Simulation summary

In experiments on unstrained IrO2 (P42/mnm), the volume is 10.68 Å³/atom (diffraction). IrO$_2$ (P4$_2$/mnm, No. 136) (-3% uniaxial strain along [110]) was studied in r²SCAN, where its V/N equals 10.4 Å3/atom.

Within GGA-PBEsol, Ti$_2$PbCaO$_6$ (Pmm2, No. 25) (-2.25% uniaxial strain along [010], other dimensions held) is found to have a theoretical smallest valence-to-conduction band gap at the same k-point of 2.741 eV.

Rb2FBr (P4/mbm) was studied in PBE+D3(BJ), where its V/N equals 30.4 Å3/atom.

Within SevenNet-l3i5+D3(BJ) (machine-learned potential), TiSnO$_4$ (Cmmm, No. 65) is found to have a V/N of 11.5 Å3/atom.